trigonal La3LuO6 [P3m1, No. 156], at a pressure of 15 GPa; r2SCAN+SOC; average volume per atom: 14 Å3/atom
monoclinic BaSrPb4Te6 [C2/m, No. 12]; DFT (r2SCAN); average volume per atom: 37 Å3/atom
orthorhombic Ca2Pd2Mg [Immm, No. 71]; HISS; average volume per atom: 23 Å3/atom
orthorhombic InAlPAs [Pmm2, No. 25], +1.5% uniaxial strain parallel to [001]; r2SCAN+D3(BJ); average volume per atom: 24 Å3/atom
hexagonal BeZn2OTe2 [P6_3mc, No. 186]; r2SCAN+D3(BJ)-ATM; average volume per atom: 21 Å3/atom
rhombohedral FrYSe2 [R-3m, No. 166], +0.8% uniaxial strain parallel to [11-20]; mBEEF; average volume per atom: 34 Å3/atom
orthorhombic B5N3As2 [Imm2, No. 44]; DFT-PBEsol; average volume per atom: 9 Å3/atom
trigonal Ba2CaSb2 [P-3m1, No. 164]; vdW-DF-cx; average volume per atom: 40 Å3/atom
cubic Mg3CdTe4 [P-43m, No. 215]; rSCAN; average volume per atom: 34 Å3/atom
trigonal manganese ditelluride (MnTe2) [P-3m1, No. 164]; BEEF-vdW; average volume per atom: 27 Å3/atom [experiment: MnTe2 (Pa-3): volume 27.89 Å³/atom (diffraction)]
triclinic Zn4Si3GeN8 [P1, No. 1]; DFT-PBEsol; average volume per atom: 11 Å3/atom
tetragonal TiNiSi4 [P4/mmm, No. 123], (100) in-plane biaxial strain of +1.6%; SCAN+rVV10; average volume per atom: 15 Å3/atom